Computed values

Na2BaSr6Si2S7 (space group P21/m, no. 11) was studied in r2SCANh, where its heat of formation equals -1.9 eV per atom.
Within r2SCAN, Ti15Ga5Sn4 (space group Cmcm) is found to have a heat of formation of -0.4 eV per atom.
Within HSE06, calcium metagermanate (space group R-3, no. 148) is found to have a heat of formation of -2.3 eV per atom. Measurements on CaGeO3 (P-1) find a formation enthalpy of -1280 kJ/mol (298 K, thermochemical tables).
ZnTi3N4 (space group R3m, no. 160) was studied in r2SCAN, where its heat of formation equals -1.5 eV per atom.
Within r2SCAN, Os3As2S4 (space group P21/c, no. 14) is found to have a heat of formation of -0.4 eV per atom.
Within r2SCAN, NbSe2S2 (space group C2/m) is found to have a heat of formation of -0.7 eV per atom.
YIn7O12 (space group R-3, no. 148) was studied in r2SCAN, where its heat of formation equals -2.1 eV per atom.
CuIrTe2 (space group R-3m, no. 166) was studied in r2SCAN+rVV10, where its heat of formation equals -0.1 eV per atom.
Mg3Zn15Ge2F40 (space group P1, no. 1) was studied in HSE06, where its heat of formation equals -2.6 eV per atom.
Fe3Co4Ga (space group Im-3m, no. 229) was studied in r2SCAN, where its heat of formation equals -0.2 eV per atom.
Within r2SCAN, CrNiPt2 (space group P4/mmm, no. 123) is found to have a heat of formation of -0.3 eV per atom.
Within r2SCAN+rVV10, RaHfN2 (space group P4/nmm, no. 129) is found to have a heat of formation of -1.5 eV per atom.
Sr16Co7PdMo8O48 (space group P-1, no. 2) was studied in r2SCAN+U, where its heat of formation equals -2.5 eV per atom.
Ta17Se3S4 (space group P4/nmm, no. 129) was studied in r2SCAN+rVV10, where its heat of formation equals -0.6 eV per atom.
Within r2SCAN+U, GaTiO3 (space group P1, no. 1) is found to have a heat of formation of -2.6 eV per atom.
Within HSE06, ZnSc2O4 (space group Fd-3m, no. 227) is found to have a heat of formation of -3.1 eV per atom.
KTmZrSe4 (space group Pnma) was studied in r2SCAN+rVV10, where its heat of formation equals -1.8 eV per atom.
Within r2SCAN, B2 ruthenium aluminide is found to have a heat of formation of -0.7 eV per atom. In the lab, it shows a formation enthalpy of -120 kJ/mol.
Within r2SCAN, MgIr (space group P63/mmc) is found to have a heat of formation of -0.3 eV per atom.
Within r2SCAN, aluminum oxyhydroxide (space group Pnma, no. 62) is found to have a heat of formation of -2.5 eV per atom. In the lab, AlO(OH) (boehmite, Cmcm) shows a formation enthalpy of -983.57 kJ/mol (298 K).
Within r2SCAN, CsDyIr4Ge4 (space group P4/mmm, no. 123) is found to have a heat of formation of -0.6 eV per atom.
Within r2SCAN, Hf3InB4Bi (space group P3m1, no. 156) is found to have a heat of formation of -0.7 eV per atom.
Within r2SCAN, Ac4Be3O9 (space group Amm2, no. 38) is found to have a heat of formation of -3.3 eV per atom.
Within r2SCAN, TaMnAl (space group Cmcm) is found to have a heat of formation of -0.3 eV per atom.